According to DFT-r2SCAN, CaGeIn$_4$S$_8$ (R3m, rhombohedral) has a formation enthalpy of -0.88 eV atom⁻¹.
According to vdW-DF2, NaNCO (R3m, rhombohedral) has a formation enthalpy of -1.20 eV atom⁻¹. In the lab, it shows a formation enthalpy of -405 kJ/mol (298.15 K, critically evaluated thermochemical data).
According to DFT (LDA), InC$_3$O$_6$H$_3$ (R3m, rhombohedral) (remark: doubtful: it includes the strain energy of another functional's geometry) has a formation enthalpy of -1.16 eV atom⁻¹.
According to DFT-r2SCAN, Sc$_5$InGaN$_7$ (R3m, rhombohedral) has a formation enthalpy of -1.56 eV atom⁻¹.
According to DFT-r2SCAN, InGa$_3$AsSb$_3$ (R3m, rhombohedral) has a formation enthalpy of -0.23 eV atom⁻¹.
According to PET-MAD-S 1.6 (machine-learned potential), Zr$_2$MoAu (P4/mmm, tetragonal) has a formation enthalpy of -0.40 eV atom⁻¹.
At the rSCAN level, BaPbCl$_4$ (P4/mmm, tetragonal) shows a formation enthalpy of -2.14 eV atom⁻¹.
At the PET-OMat-S (machine-learned potential) level, Fe$_2$Co$_3$ (I4/mmm, tetragonal) shows a formation enthalpy of -0.03 eV atom⁻¹.
At the WC level, Ba$_2$CaLaSb$_2$ (P$\bar{4}$m2, tetragonal) (remark: doubtful: it includes the strain energy of another functional's geometry) shows a formation enthalpy of -0.82 eV atom⁻¹.
According to r²SCAN+D3(BJ)-ATM+SOC, K$_4$PdPtS$_4$ (Cm, monoclinic) has a formation enthalpy of -1.14 eV atom⁻¹.
At the DFT-r2SCAN level, Pt$_2$Zn$_4$AlSi (P$\bar{6}$m2, hexagonal) shows a formation enthalpy of -0.48 eV atom⁻¹.
According to DFT-HSE06, BaSrBi$_2$O$_2$Te$_3$ (Cm, monoclinic) has a formation enthalpy of -1.44 eV atom⁻¹.